Co4GeSi3 [R3], substitutional Pt impurity at the Co site (Pt_{Co}) (next to 6 Co, 1 Ge and 6 Si), dopant: Pt, 12.5% by DFT-PBEsol (remark: doubtful) => net spin moment of the cell 0.188 μB, largest spin moment on one atom 0.029 μB
InTe, ultrathin sheet by r²SCAN+D3(BJ) => electron affinity 3.7 eV
(11-20) CaGaGeH surface [P3m1], film 6.2 angstroms in thickness by DFT-PBE => calculated smallest direct gap 0.522 eV
Zn2SSe [R3m], neutral Zn vacancy (V_{Zn}) (next to 3 S and 1 Se), calculated in a cell of 28 atoms by DFT-PBEsol (remark: doubtful) => net spin moment of the cell 0.200 μB, largest spin moment on one atom 0.027 μB
NbSSe [P63mc] by rev-vdW-DF2 => formation energy -1.0 eV per atom
Al5P4As [I-4], neutral antisite Al on the As sublattice (Al_{As}), 40-atom simulation cell, with respect to the elemental phases by DFT-PBEsol (remark: doubtful: it includes the strain energy of another functional's geometry) => formation energy 4.0 eV
(100) Ge2Sb2Te5 surface [P-1], film 10.2 angstroms in thickness by DFT-PBE => ionization energy 4.5 eV
FeOCl [Pmmn] by LDA+U (remark: not the ground state) => calculated band gap 0.9 eV; vs measured: band gap 1.9 eV
(11-20) PtAu surface [P-6m2], film 8.3 angstroms in thickness by DFT-PBEsol => density of states within about 0.2 eV of the Fermi level 0.797 states/eV per atom
macedonite (PbTiO3) by DFT-r2SCAN => volume 13 Å³ per atom; vs measured: volume 12.63 Å³/atom (diffraction)
(110) LiSc2Pt surface [Fm-3m], film 6.9 angstroms in thickness by DFT-r2SCAN => mean distance to the nearest neighbour 2.797 Å, distance between the film's outermost nuclei 6.927 Å, shortest distance between two atoms 2.664 Å
FeCo3 [P4/mmm], (110) surface, 7.1 Å film by DFT-PBE => mean distance to the nearest neighbour 2.457 Å, distance between the film's outermost nuclei 5.383 Å, shortest distance between two atoms 2.433 Å
(110) ZrTiGe2Si2 surface [F222], film 11.0 angstroms in thickness by DFT-PBE => surface energy 1.7 J/m²
YScAl4N6 [Cm], neutral interstitial Li (Li_{i}), 36-atom simulation cell, with respect to the elemental phases by SevenNet-0 (machine-learned potential) => formation energy 1.3 eV
rock-salt LiI by DFT-PBE => volume 27 Å³ per atom; vs measured: volume 27.00 Å³/atom (diffraction)
Ta2Mo [Fmmm] by SCAN => density of states within about 0.2 eV of the Fermi level 0.879 states/eV per atom, mean Fermi velocity 5.691 10⁵ m/s